Calculated properties

* ZrMo<sub>2</sub>O<sub>8</sub> (C2/c, #15), -2.25% strain along [001], no Poisson relaxation: LC-ωPBE calculated minimum direct band gap 10.02 eV
* Sr<sub>2</sub>CuInO<sub>3</sub>S (P4/nmm, #129), under biaxial strain of -0.8% in the (001) plane: DSH calculated minimum direct band gap 3.049 eV; vs measured: unstrained Sr2CuInO3S (P4/nmm): band gap 2.29 eV (powder, diffuse reflectance)
* AlGeP (P3m1), on the lattice of AlSiP: hybrid DFT (HSE06) calculated minimum direct band gap 2.010 eV
* Cs2KLaF6 (Fm-3m): hybrid DFT (HSE06) calculated minimum direct band gap 8.072 eV
* LiAg4Br5 (I4/m): MS-B86bl calculated minimum direct band gap 2.235 eV
* AgF (P6<sub>3</sub>/mmc, #194), under biaxial strain of +2.4% in the (0001) plane: hybrid DFT (HSE06) (remark: doubtful: it relaxed to a cell whose proportions differ from the given one's by over 8%) calculated minimum direct band gap 1.961 eV, strain energy per atom 2.396 meV atom⁻¹, mean in-plane normal stress in the tension-positive convention 1.059 GPa; vs measured: unstrained AgF (Fm-3m): smallest direct gap 4.63 eV (single crystal, direct transition at zone centre)
* AsSeCl (P3m1), at 2 GPa: DSH calculated minimum direct band gap 1.692 eV
* Ag2VPO6 (C2/m), +2% biaxial strain in the (010) plane: hybrid DFT (HSE06) calculated minimum direct band gap 3.476 eV
* CdHg2ZnS4 (Cm): GLLB-SC calculated minimum direct band gap 1.170 eV
* Rb<sub>4</sub>HgP<sub>2</sub> (R-3m, #166): DFT (PBEsol) calculated minimum direct band gap 0.936 eV
* Y<sub>2</sub>H<sub>2</sub>SeS<sub>3</sub> (Pm, #6), uniaxial [010] strain of -0.75%: DFT (LDA) calculated minimum direct band gap 2.028 eV
* Ca<sub>3</sub>GeO<sub>5</sub> (P-43m, #215): rVV10 calculated minimum direct band gap 2.274 eV
* HfZrGe2O8 (Cm), at 10 GPa: r2SCANh+SOC calculated minimum direct band gap 5.721 eV
* ScInN2 (R-3m), at 10 GPa: WC calculated minimum direct band gap 2.811 eV
* B2NP (Pmn21): GW (G0W0@HSE06) calculated minimum direct band gap 1.864 eV
* RbBaSrO<sub>6</sub>Br (R3m, #160): DD-r2SCANH calculated minimum direct band gap 4.485 eV
* YGaAl2N4 (Cm), on the lattice of ScGaAl2N4: hybrid DFT (HSE06) calculated minimum direct band gap 4.355 eV
* Ga<sub>3</sub>BP<sub>4</sub> (P-4m2, #115), under biaxial strain of +1.5% in the (001) plane: hybrid DFT (HSE06) calculated minimum direct band gap 1.373 eV, strain energy per atom 4.485 meV atom⁻¹, mean in-plane normal stress in the tension-positive convention 2.615 GPa
* In4AlP5 (I-4): PBEsol+D3 calculated minimum direct band gap 1.008 eV; vs measured: Al0.2In0.8P (P63mc): band gap 1.8 eV (nanostructure, 300 K, broad cathodoluminescence peak assigned to the shell)
* cubic BaF<sub>2</sub> (Fm-3m, #225): DFT (PBEsol) calculated minimum direct band gap 6.952 eV; vs measured: smallest direct gap 11.0 eV (far-UV reflectance)
* Al2SeS (Pmn21): DFT (r2SCAN) calculated minimum direct band gap 2.048 eV
* AuC<sub>2</sub>N<sub>3</sub> (Cmcm, #63): evGW0@r2SCAN calculated minimum direct band gap 3.620 eV
* TlAlS<sub>2</sub> (I-4m2, #119): B3PW91 calculated minimum direct band gap 3.334 eV
* CsRb<sub>2</sub>InI<sub>6</sub> (R3, #146): DD-RSH-CAM calculated minimum direct band gap 4.372 eV